RPBE predicts that Al2GaNP2 (space group P3m1) (at 4.5 GPa) has a volume of 17.3 Å³ per atom. PET-OMat-S (machine-learned potential) gives Co1 Ge2 Ni3 Si2 (space group Pm, no. 6) (+1.6% (010) biaxial strain) a volume of 12.8 Å³ per atom. Measurements on O5 Ta2 (Pmmm) find a volume of 12.73 Å³/atom (diffraction). MACE-MPA-0 (machine-learned potential) gives O5 Ta2 (space group Cm, no. 8) a volume of 13.2 Å³ per atom. DFT (PBEsol) predicts that Zr2N (space group P42/mnm) (at 4 GPa) (remark: doubtful: two programs disagree under PBEsol) has a volume of 15.4 Å³ per atom. When Au (Fm-3m) is measured, the volume is 16.88 Å³/atom (293 K, diffraction). DFT (PBEsol) predicts that Au (space group Fm-3m) has a volume of 17.0 Å³ per atom. DFT (LDA) predicts that Cu1 Ni1 Ti2 (space group P2$_{1}$/m, no. 11) has a volume of 13.0 Å³ per atom. Experimentally, ScN (Fm-3m) has a volume of 10.94 Å³/atom (diffraction). PET-OMat-S+D3(BJ) (machine-learned potential) predicts that B1 ScN has a volume of 11.2 Å³ per atom. PET-MAD-S 1.6 (machine-learned potential) gives Hf1 O4 Sn1 (space group Cmmm, no. 65) (+3% strain applied along the [100] axis) a volume of 12.6 Å³ per atom. DFT (PBEsol) gives TaNbN2 (space group P-6m2) a volume of 10.6 Å³ per atom. DFT (LDA) gives Si2CGe (space group P3m1) (+1% biaxial strain in the (10-10) plane) a volume of 14.8 Å³ per atom. WC gives Cd6 S2 Se3 Te1 (space group P3m1, no. 156) a volume of 27.7 Å³ per atom. DFT (r2SCAN) gives ordered Mg$_{0.6}$Zn$_{0.4}$S$_{0.6}$Se$_{0.4}$ (space group Cm, no. 8) a volume of 22.6 Å³ per atom. In the lab, unstrained Ge (Fd-3m) shows a volume of 22.63 Å³/atom (298 K, diffraction). DFT (PBEsol) predicts that hexagonal-diamond Ge (+2.4% (0001) biaxial strain) has a volume of 23.9 Å³ per atom. DFT (PBE) predicts that ordered Ba$_{0.5}$Sr$_{0.5}$MnO$_{3}$ (space group P$\bar{6}$m2, no. 187) (ferromagnetic) has a volume of 13.6 Å³ per atom. When In1 Nb1 O4 (P2/c) is measured, the volume is 11.96 Å³/atom (diffraction). DFT (PBEsol) gives In1 Nb1 O4 (space group Cmmm, no. 65) a volume of 12.3 Å³ per atom. DFT (PBE) gives Au5 Cu1 Sn6 (space group P$\bar{3}$m1, no. 164) a volume of 22.9 Å³ per atom.